We ran rev-vdW-DF2 on SiS2 in P42/nmc (remark: without LO-TO splitting) and found that its highest zone-center phonon is 630 cm-1. In the lab, SiS2 (bulk chain structure of edge-sharing tetrahedra, Ibam) shows a highest zone-centre phonon of 630 cm⁻¹ (Raman). When Zn$_{2}$Mg$_{3}$Se$_{2}$Te$_{3}$ in R3m, rhombohedral (+2% (10$\bar{1}$0) biaxial strain) is calculated with hybrid DFT (HSE06), the calculated smallest direct gap is 1.698 eV. We ran hybrid DFT (HSE06) on AgHg2ScSe3S in Cm and found that its volume is 27.7 Å³/atom. When Mg2CdZnSe4 in P-42m is calculated with DFT (PBEsol), the electron effective mass is 0.13 m_e.